First-principles data

Q: What does DFT (LDA) give for a (001) slab of VCa3N3 [Cmcm, orthorhombic] (10.0 Å film)?
A: The theoretical direct gap E_g,dir is 0.580 eV.

Task: estimate the TM result for a (110) slab of TaYN2O [Pnma, orthorhombic] (9.2 Å film).
Answer: theoretical direct gap E_g,dir 2.031 eV
As measured, bulk TaYN2O (alloy, Pnma) has a band gap of 2.1 eV (diffuse reflectance).

Task: estimate the DFT (r2SCAN) result for a (11-20) slab of ZnCs4As2 [R-3m, rhombohedral] (6.2 Å film).
Answer: theoretical direct gap E_g,dir 0.773 eV

Q: What does r2SCAN+D3(BJ)-ATM give for the (100) surface of Ag2GeSSe2 [Cmc21] (12.1 Å film)?
A: The theoretical direct gap E_g,dir is 1.146 eV.